First-principles data

GGA-PBEsol run on TiCrN2 (P4/mmm), -2.4% biaxial strain in the (110) plane finished: magnetization M = 0.6 μB/atom
PBE+D3(BJ) run on SbSI (antimony sulphoiodide) (Pnma, no. 62), uniaxial strain ε = +1.5% along [001] finished: calculated Eg^dir = 1.658 eV [lab value: unstrained SbSI (paraelectric, Pnma): smallest direct gap 1.88 eV (along c, 298 K, E parallel to c, absorption edge)]
EAM (force field) run on Fe6Co5Ni (Cmmm, no. 65) finished: V/N = 11 Å³ per atom
SevenNet-0 (machine-learned potential) run on NaPb2Se6I (Fm-3m, no. 225) finished: E_f = 0.2 eV per atom
r²SCAN run on hcp hafnium metal finished: V/N = 22 Å³ per atom [lab value: volume 22.35 Å³/atom (diffraction)]
MS2 run on HfS2, sheet finished: calculated Eg^dir = 2.322 eV
revPBE run on Ni (Fm-3m) finished: density of states within about 0.2 eV of the Fermi energy = 1.742 states/eV per atom, average electron speed at the Fermi level = 2.779 10⁵ m/s, spin polarization near EF = -80.01 %, largest local magnetic moment (spin contribution) = 0.668 μB [lab value: ordered moment 0.6 μB (fcc, for Ni, 0 K, neutron diffraction)]
GGA-PBE run on HfNb2N3 (P-3m1, no. 164) finished: theoretical density = 10.16 g/cc, average nearest-neighbor distance = 2.224 Å, lattice parameter a = 3.152 Å, lattice constant c = 7.716 Å, mean bond length between the Hf site and its 6 nearest neighbours = 2.238 Å